DFT results

- WPbSiN₄ (P6₃): r²SCAN volume per atom 16.0 Å³ per atom
- Al₆Zn₈Cu₃Lu₂ (R-3m): r²SCAN volume per atom 15.2 Å³ per atom
- AuIr₉Zr₁₀Ge₂Sb₈ (Cm): r2SCAN+rVV10 volume per atom 20.7 Å³ per atom
- YSr₃O₄ (C2/m): r2SCAN+rVV10 volume per atom 15.9 Å³ per atom
- barium metaniobate (R3m): r2SCAN+rVV10 volume per atom 14.3 Å³ per atom; vs experiment: BaNb2O6 (P21/c): volume = 13.86 Å³/atom (diffraction)
- AlZnCaGe₂ (P3m1): r²SCAN volume per atom 21.3 Å³ per atom
- nitrosyl hexafluorophosphate (Pa-3): r2SCAN+rVV10 volume per atom 11.5 Å³ per atom
- Cu₂LaO₄ (Cmmm): r²SCAN volume per atom 13.4 Å³ per atom
- VTeOF₇ (Cm): r2SCAN+rVV10 volume per atom 14.8 Å³ per atom
- Rb2(OH)I (P4mm): r2SCAN+rVV10 volume per atom 30.6 Å³ per atom
- thallium antimony disulfide (P2₁/c): r2SCAN+rVV10 volume per atom 27.8 Å³ per atom; vs experiment: TlSbS2 (P-1): volume = 26.66 Å³/atom (diffraction)
- BAsO₃ (Pa-3): r²SCAN volume per atom 11.9 Å³ per atom
- Nb4Ga2C (Fd-3m): r²SCAN volume per atom 15.2 Å³ per atom
- Sn2Ge3Te5 (R3m): r2SCAN+rVV10 volume per atom 29.1 Å³ per atom
- FeMgLuO₄ (R3m): r2SCAN+U volume per atom 12.1 Å³ per atom
- La6PoO12 (R-3): r²SCAN volume per atom 16.6 Å³ per atom
- TaNbN2 (P-6): r²SCAN volume per atom 11.4 Å³ per atom
- Cd₃Hg₃TlGeAs₃S₁₂ (R3): r2SCAN+rVV10 volume per atom 25.3 Å³ per atom
- YInSiO4 (Pnma): r²SCAN volume per atom 14.7 Å³ per atom
- Cu₃GeO₄ (C2/m): r²SCAN volume per atom 11.2 Å³ per atom
- Y₃BaTe₄ (P6₃mc): r2SCAN+rVV10 volume per atom 31.9 Å³ per atom
- SnZn₂SiN₄ (Pmn2₁): r²SCAN volume per atom 11.7 Å³ per atom
- Nb₃TaCu₂O₁₁ (P-1): r2SCAN+U volume per atom 12.4 Å³ per atom
- GaMo₂Ti (P4₂/mmc): r²SCAN volume per atom 15.3 Å³ per atom